{"compound": "Ag₂MgGeTe₄", "space_group": "I4̄, #82", "method": "GGA-PBEsol", "remark": "without LO-TO splitting", "ω_max(Γ) [cm⁻¹]": 247}
{"compound": "InGeS₃", "space_group": "P3̄1m, #162", "method": "DFT-LDA", "remark": "without LO-TO splitting", "ω_max(Γ) [cm⁻¹]": 382}
{"compound": "SnGe2O6", "space_group": "Ima2", "system": "on the lattice of SnSi2O6", "method": "rigid-ion Morse (force field)", "remark": "without LO-TO splitting", "ω_max(Γ) [cm⁻¹]": 1082}
{"compound": "beta-germanium nitride", "space_group": "P6₃/m, #176", "system": "-1% biaxial strain in the (10-10) plane", "method": "GGA-PBEsol", "remark": "without LO-TO splitting", "ω_max(Γ) [cm⁻¹]": 905, "experiment": "unstrained Ge3N4 (Fd-3m): highest zone-centre phonon 854 cm⁻¹ (polycrystal, Raman)"}
{"compound": "ordered Cd₀.₂₅Hg₀.₇₅Te", "space_group": "R3m, #160", "system": "at 2 GPa", "method": "Stillinger-Weber (force field)", "remark": "without LO-TO splitting", "ω_max(Γ) [cm⁻¹]": 206}
{"compound": "SrCaPt3Zn", "space_group": "R3m", "method": "GGA-PBEsol", "remark": "without LO-TO splitting", "ω_max(Γ) [cm⁻¹]": 228}
{"compound": "V₄Ni", "space_group": "C2/m, #12", "system": "+1.5% biaxial strain in the (001) plane", "method": "PET-OMat-S (machine-learned potential)", "remark": "without LO-TO splitting", "ω_max(Γ) [cm⁻¹]": 275}
{"compound": "BaPbMgO2Br2", "space_group": "Cm", "method": "SevenNet-l3i5 (machine-learned potential)", "remark": "without LO-TO splitting", "ω_max(Γ) [cm⁻¹]": 551}
{"compound": "Sr₂CaSnTe₂Se₂", "space_group": "P2/m, #10", "system": "+2.4% shear strain between [001] and [010]", "method": "GGA-PBEsol", "remark": "without LO-TO splitting", "ω_max(Γ) [cm⁻¹]": 214}
{"compound": "hafnium trisulfide", "space_group": "P2₁/m, #11", "system": "+2% uniaxial strain along [100]", "method": "r2SCAN+D3(BJ)", "remark": "without LO-TO splitting", "ω_max(Γ) [cm⁻¹]": 535, "experiment": "unstrained HfS3 (P21/m): highest zone-centre phonon 525 cm⁻¹ (Bu diatomic S-S stretch, infrared transmission)"}
{"compound": "CdHgZn₂Se₄", "space_group": "P3m1, #156", "method": "GGA-PBEsol", "remark": "without LO-TO splitting", "ω_max(Γ) [cm⁻¹]": 224}
{"compound": "GaB₂N₂P", "space_group": "I4̄m2, #119", "method": "PET-OMAD-S (machine-learned potential)", "remark": "without LO-TO splitting", "ω_max(Γ) [cm⁻¹]": 862}
{"compound": "CsK2Br3", "space_group": "Immm", "method": "r2SCAN meta-GGA", "remark": "without LO-TO splitting", "ω_max(Γ) [cm⁻¹]": 120}
{"compound": "ScGa₄AlP₆", "space_group": "P3m1, #156", "method": "r2SCAN meta-GGA", "remark": "without LO-TO splitting", "ω_max(Γ) [cm⁻¹]": 454}
{"compound": "RuCuGa₂", "space_group": "Fm3̄m, #225", "method": "DFT-LDA", "remark": "without LO-TO splitting", "ω_max(Γ) [cm⁻¹]": 197}
{"compound": "Ta4Zr2C3", "space_group": "P31m", "method": "GGA-PBEsol", "remark": "without LO-TO splitting", "ω_max(Γ) [cm⁻¹]": 649}
{"compound": "orthorhombic ZnSiN2", "space_group": "Pna21", "system": "+1.8% shear strain between [001] and [100]", "method": "r2SCAN meta-GGA", "remark": "without LO-TO splitting", "ω_max(Γ) [cm⁻¹]": 947}
{"compound": "Ca₄As₂BrI", "space_group": "R3̄m, #166", "system": "+3% shear strain between [11-20] and [1-100]", "method": "GGA-PBEsol", "remark": "without LO-TO splitting", "ω_max(Γ) [cm⁻¹]": 235}
{"compound": "iron monoaluminide", "space_group": "Imma, #74", "system": "+3% biaxial strain in the (001) plane", "method": "PET-OMat-S (machine-learned potential)", "remark": "without LO-TO splitting", "ω_max(Γ) [cm⁻¹]": 370}
{"compound": "HfPbS₃Te", "space_group": "P3m1, #156", "method": "r2SCAN+rVV10", "remark": "without LO-TO splitting", "ω_max(Γ) [cm⁻¹]": 322}
{"compound": "Na3PS4", "space_group": "Pmn21", "method": "r2SCAN meta-GGA", "remark": "without LO-TO splitting", "ω_max(Γ) [cm⁻¹]": 560, "experiment": "Na3PS4 (P-421c): highest zone-centre phonon 570 cm⁻¹ (powder, 100 K, Raman)"}
{"compound": "YCu₂GeSi", "space_group": "I4mm, #107", "method": "PET-OMat-S (machine-learned potential)", "remark": "without LO-TO splitting", "ω_max(Γ) [cm⁻¹]": 371}
{"compound": "LiAuH₂", "space_group": "R3̄m, #166", "system": "-3% uniaxial strain along [11-20]", "method": "HSE06 hybrid DFT", "remark": "without LO-TO splitting", "ω_max(Γ) [cm⁻¹]": 2035}
{"compound": "ordered AlP₀.₅Sb₀.₅", "space_group": "R3m, #160", "system": "-1.5% biaxial strain in the (10-10) plane", "method": "GGA-PBEsol", "remark": "without LO-TO splitting", "ω_max(Γ) [cm⁻¹]": 427}